First-principles data

DFT-PBE predicts that hexagonal N2NbSY(11-20) in P-6m2, hexagonal (3.6 Å thick film) has a theoretical smallest direct gap of 1.389 eV.
DFT-r2SCAN gives a (110)-oriented film of BrCaPSr (slab thickness of about 9 Å, surface indexed in the ordered cell) a theoretical smallest direct gap of 0.885 eV.
HSEsol gives rhombohedral ordered Sn0.25Si0.75 in R3m, rhombohedral a theoretical smallest direct gap of 0.822 eV.
DFT-HSE06 predicts that monoclinic ordered MgS0.6Se0.4(010) in Cm, monoclinic (4.1 Å thick film) has a theoretical smallest direct gap of 4.340 eV.
HSE06@PBE predicts that orthorhombic GeS in Pnma, orthorhombic has a theoretical smallest direct gap of 1.861 eV. When it is measured, the smallest direct gap is 1.7 eV (single crystal, 20 K, photoreflectance).
HSE06@PBE gives monoclinic PtS2Se2Sn in C2/m, monoclinic a theoretical smallest direct gap of 1.538 eV.
DFT-PBE gives the (010) surface of Ga3AlP3As in Cm (3.9 Å film) a theoretical smallest direct gap of 2.036 eV.
HSE03 gives tetragonal HfO2(100) in P42/nmc, tetragonal (8.9 Å thick film) a theoretical smallest direct gap of 4.454 eV. As measured, bulk HfO2 (phase not stated) has a smallest direct gap of 5.9 eV.
DFT-PBEsol predicts that the (11-20) surface of MgZnO2 in P3m1 (6.6 Å film) has a theoretical smallest direct gap of 2.213 eV. In the lab, MgZnO2 (alloy, P63mc) shows a band gap of 4.5 eV (film).
HSE06@PBE gives monoclinic Ga2S3(010) (6.6 Å thick film) a theoretical smallest direct gap of 3.057 eV. Experimentally, bulk Ga2S3 (Cc) has a band gap of 3.2 eV.
DFT (LDA) gives a (001)-oriented film of F2Pb (about 8 Å thick, with cadmium in place of the outermost lead) a theoretical smallest direct gap of 3.909 eV.
DFT (LDA) predicts that trigonal ordered In0.5Ga0.5N(11-20) in P3m1, trigonal (6.6 Å thick film) has a theoretical smallest direct gap of 0.951 eV. Experimentally, In0.5Ga0.5N (alloy, wurtzite, P63mc) has a band gap of 1.75 eV (film, 295 K, optical absorption).
HSE06@PBE gives orthorhombic GeSi2(010) in Imm2, orthorhombic (hydrogen-terminated film, 11.7 Å thick) a theoretical smallest direct gap of 1.555 eV.
HSE06@PBE gives monoclinic NbO4Y in P2/c, monoclinic a theoretical smallest direct gap of 5.770 eV. When NbO4Y (monoclinic fergusonite, C2/c) is measured, the band gap is 4.55 eV (powder, UV-vis diffuse reflectance).
DFT-HSE06 predicts that monoclinic AlInO3 in Cc, monoclinic has a theoretical smallest direct gap of 4.092 eV.
PBEsol+D3(BJ) gives rhombohedral Al2CS in R3m, rhombohedral a theoretical smallest direct gap of 1.733 eV.
DFT-HSE06 gives an atomically thin sheet of hexagonal HfS2 in P63mc, hexagonal (1 ML) a theoretical smallest direct gap of 2.993 eV.
HSE06@PBE gives B4 MgSe(11-20) (8.4 Å thick film) a theoretical smallest direct gap of 3.801 eV. Experiment gives bulk MgSe (zinc blende, F-43m) a band gap of 4.05 eV (300 K).
HSE06@PBE predicts that the (110) surface of zinc-blende GaN in F-43m (9.6 Å film) has a theoretical smallest direct gap of 2.632 eV. Experiment gives bulk GaN (F-43m) a band gap of 3.28 eV.
PBE0@PBE predicts that trigonal ordered Ga0.5Al0.5N in P3m1, trigonal has a theoretical smallest direct gap of 4.643 eV.
DFT-r2SCAN gives the (11-20) surface of InAlSb2 in R3m (6.7 Å film) a theoretical smallest direct gap of 0.462 eV.
HSE06@PBE gives orthorhombic BrHOPb(100) in Pnma, orthorhombic (10.9 Å thick film) a theoretical smallest direct gap of 3.916 eV.
HSE06@PBE gives monoclinic O3PbS(010) in P21/m, monoclinic (5.3 Å thick film) a theoretical smallest direct gap of 4.522 eV.
DFT-HSE06 predicts that an atomically thin sheet of monoclinic ordered SnS1.25Se0.75 in Pm, monoclinic (2L) has a theoretical smallest direct gap of 1.696 eV. Experimentally, bulk SnS1.25Se0.75 (alloy, P-3m1) has an optical gap of 1.71 eV (300 K, piezoreflectance).
DFT-PBE gives orthorhombic F2LaN2V in Imma, orthorhombic a theoretical smallest direct gap of 1.419 eV.
DFT-PBE predicts that the (100) surface of ZrO2 in P42/nmc (3.6 Å film) has a theoretical smallest direct gap of 3.663 eV. Experimentally, ZrO2 (tetragonal, P42/nmc) has a smallest direct gap of 5.87 eV (film, nanostructure, 5 nm layers in Al2O3 nanolaminate, Al2O3 absorption subtracted, optical transmission and reflection).
RPBE+D3 predicts that a sheet of Ge2SiP3 in Cm (2 layers) has a theoretical smallest direct gap of 1.046 eV.
HSE06@PBE gives trigonal AlGaIn2N4(11-20) in P3m1, trigonal (8.4 Å thick film) a theoretical smallest direct gap of 1.754 eV.
PBE+D3 gives an atomically thin sheet of monoclinic ordered Bi2S1.5Se1.5 in C2/m, monoclinic (1 ML) a theoretical smallest direct gap of 1.364 eV.
DFT-HSE06 gives an atomically thin sheet of rhombohedral Sc2Se2Te in R3m, rhombohedral (3L) a theoretical smallest direct gap of 1.672 eV.
PBE+D3(BJ) gives hexagonal MoSSe in P63mc, hexagonal a theoretical smallest direct gap of 1.595 eV.
HSE06@PBE predicts that monoclinic GeMgO3 in C2/m, monoclinic has a theoretical smallest direct gap of 4.042 eV. In experiments on GeMgO3 (Pbca), the optical gap is 5.68 eV (polycrystal, 295 K, diffuse reflectance).